DFT results

formula	space group	theory	volume [Å³ per atom]	measured
Si2CGe	P-4m2	LAK	15.5	-
body-centered cubic vanadium	-	revPBE	13.8	volume = 13.88 Å³/atom (diffraction)
Ni3 P8 Ti4	P-4m2, no. 115	PET-OMat-S (machine-learned potential)	13.6	-
Hf1 Mo1 Te4	P-6m2, no. 187	rev-vdW-DF2	27.5	-